Simulation summary

YBiO4 (yttrium bismuth oxide) (#141) by r2SCAN+D3(BJ)-ATM (remark: without LO-TO splitting) → highest zone-center phonon 722 cm⁻¹
Mg-La-Mn-Al compound MgLaMn2Al (#119) by r2SCAN meta-GGA (remark: doubtful: it relaxed to a cell whose proportions differ from the given one's by over 8%; without LO-TO splitting) → highest zone-center phonon 265 cm⁻¹
NaBiF4 (P4/mmm) by DFT-LDA (remark: without LO-TO splitting) → highest zone-center phonon 383 cm⁻¹
chalcopyrite AgGaSe2 (I-42d) by DFT-LDA (remark: without LO-TO splitting) → highest zone-center phonon 250 cm⁻¹; vs observed: highest zone-centre phonon = 254.8 cm⁻¹ (Raman scattering)
La2Ge2Te (R-3m) by HSE06 hybrid DFT (remark: without LO-TO splitting) → highest zone-center phonon 166 cm⁻¹
H2AlBr5 (P1) by rVV10 (remark: without LO-TO splitting) → highest zone-center phonon 2253 cm⁻¹
Zr-Rh-Pd-Au compound ZrRhPdAu (#47) by DFT (PBEsol) (remark: without LO-TO splitting) → highest zone-center phonon 198 cm⁻¹
corundum-type V2O3, +1.6% uniaxial strain along [0001] by SevenNet-0 (machine-learned potential) (remark: without LO-TO splitting) → highest zone-center phonon 605 cm⁻¹